Simulation summary

Compound	Symmetry	Case	Method	Result	expt.
Ho5TeS4	R-3m	-	r2SCAN+rVV10	crystal density 8.27 g cm⁻³; E_hull (compound itself excluded from the hull) 30 meV/atom; density of states at the Fermi energy 0.48 per eV per atom	-
BaTi4O9	Pmmn	temperature: 300, mass of: Ba, mass: 55.0	Boltzmann equation in r2SCAN, with Ba's mass set to 55	average lattice thermal conductivity at 300 K (BTE, r2SCAN) with the atomic mass of one element changed 2.57 W/(m K); largest eigenvalue of κ_lat (r2SCAN, phonon BTE, T = 300 K, one element's mass altered) 3.78 W/(m K); lattice thermal conductivity along the least conductive direction at 300 K (BTE, r2SCAN, one element's atomic mass modified) 1.79 W/(m K); r2SCAN-BTE phonon thermal conductivity anisotropy factor (highest/lowest direction) at 300 K after changing the atomic mass of one element 2.11; isotopically pure average lattice thermal conductivity at 300 K (r2SCAN, BTE, one element's mass changed) 2.58 W/(m K); average phonon linewidth-to-frequency ratio at 300 K from the r2SCAN Boltzmann transport equation with the mass of one element modified 4.17 %	-
tetragonal Cu3AsS4(110) surface	I-42m	-	r2SCAN meta-GGA	γ_surf 0.38 J/m2	-
monoclinic MgAl2O4	P2_1/m	-	r2SCAN meta-GGA	V/N 9.4 Å³ per atom	MgAl2O4 (Fd-3m): volume = 9.45 Å³/atom (diffraction)
orthorhombic Pr3Mg4Tl4	Immm	-	r2SCAN meta-GGA	lowest principal resistivity ρ_min at 300 K (phonon scattering only) 28.57 micro-ohm cm	-
monoclinic Lu2HgO4	C2/m	-	r2SCAN meta-GGA	rigidity modulus 54 GPa; tensile modulus 143 GPa	-
HfZr2N4	Pnma	(100) surface	r2SCAN+rVV10	E_vac − E_VBM 5.66 eV	-
Ag2HgGeTeS3	Cm	-	r2SCAN+rVV10	K_0 49 GPa	-
monoclinic BaGa4O7	C2/c	-	r2SCAN meta-GGA	crystal density 4.87 g cm⁻³; E_hull (compound itself excluded from the hull) 23 meV/atom; cohesive energy 5.07 eV/atom	-
monoclinic Sr3Ga2Ge4O14	C2	-	HSE06 hybrid DFT	magnetic moment per atom 0.00 μB/atom	-
hexagonal YHS	P-6m2	temperature: 300	Boltzmann equation in the hybrid HSE06	average lattice thermal conductivity at 300 K from the Boltzmann transport equation (HSE06) 28.75 W/(m K); phonon thermal conductivity κ_ph in the direction where it is lowest, from the Boltzmann equation with HSE06 at 300 K 23.85 W/(m K); κ_ph anisotropy ratio (max/min, 300 K, HSE06-BTE) 1.31; average phonon linewidth-to-frequency ratio at 300 K from the Boltzmann transport equation with HSE06 0.40 %; κ_C/(κ_P + κ_C) at 300 K (phonon BTE, HSE06) 0.00 %	-
hexagonal YMg3Ga2	P6/mmm	-	r2SCAN meta-GGA	crystal density 3.84 g cm⁻³; E_hull (compound itself excluded from the hull) 163 meV/atom; cohesive energy 2.71 eV/atom; density of states at the Fermi energy 0.55 per eV per atom	-
tetragonal NiGeTeO6	P4_2nm	-	r2SCAN+U	rigidity modulus 113 GPa; tensile modulus 287 GPa	-
rhombohedral Sn5Te6	R-3m	-	r2SCAN+rVV10	V/N 31.8 Å³ per atom	-
rhombohedral Bi2Sn3Te6	R-3m	-	HSEsol	V/N 32.3 Å³ per atom	-
trigonal Cu3Mg(OH)6Cl2	P-3m1	-	r2SCAN+U	crystal density 3.32 g cm⁻³; E_hull (compound itself excluded from the hull) -22 meV/atom	-